MgGdP2 in I41/amd, tetragonal
functional: PBE+U
mean atomic volume: 20.3 A^3/atom

Sc6InN7 in Immm, orthorhombic, at 3 GPa
functional: MACE-MPA-0 (machine-learned potential)
mean atomic volume: 11.5 A^3/atom

Hf6ReGa2 in P-62m, hexagonal
functional: PET-OMat-S (machine-learned potential)
mean atomic volume: 20.1 A^3/atom

YLaCo2Si2 in P4mm, at 4 GPa
functional: PET-OMat-S (machine-learned potential)
mean atomic volume: 17.7 A^3/atom

ScTiN2 in P4/mmm, at 15 GPa
functional: r2SCAN
mean atomic volume: 9.9 A^3/atom

In2PAs in P3m1, trigonal
functional: PBE+D3(BJ)
mean atomic volume: 27.3 A^3/atom

Hf2W3N5 in R-3m
functional: PBEsol
mean atomic volume: 10.5 A^3/atom

NaVO2 in C2/m, monoclinic, +0.8% biaxial strain in the (100) plane
functional: r²SCAN+rVV10
mean atomic volume: 10.3 A^3/atom

HfTi3O8 in C2/m
functional: PBEsol
mean atomic volume: 10.8 A^3/atom

Ga4PAs3 in R3m, rhombohedral
functional: PBE
mean atomic volume: 23.0 A^3/atom

WCrO6 in P4/nmm
functional: PBE
mean atomic volume: 15.2 A^3/atom

H2CdSiO4 in Pm, monoclinic
functional: LDA
mean atomic volume: 8.0 A^3/atom

Ga4AlP5 in R3m
functional: PBE
mean atomic volume: 20.9 A^3/atom

InAlAsSb in P3m1, trigonal
functional: r²SCAN+D4
mean atomic volume: 28.6 A^3/atom

Fe7CoPdNi5 in P4mm, tetragonal
functional: PBEsol
mean atomic volume: 11.1 A^3/atom

CuAl2-type AgIn2, +1.2% biaxial strain in the (100) plane
functional: PBEsol
mean atomic volume: 21.8 A^3/atom
expt.: unstrained AgIn2 (I4/mcm): volume = 22.17 Å³/atom (diffraction)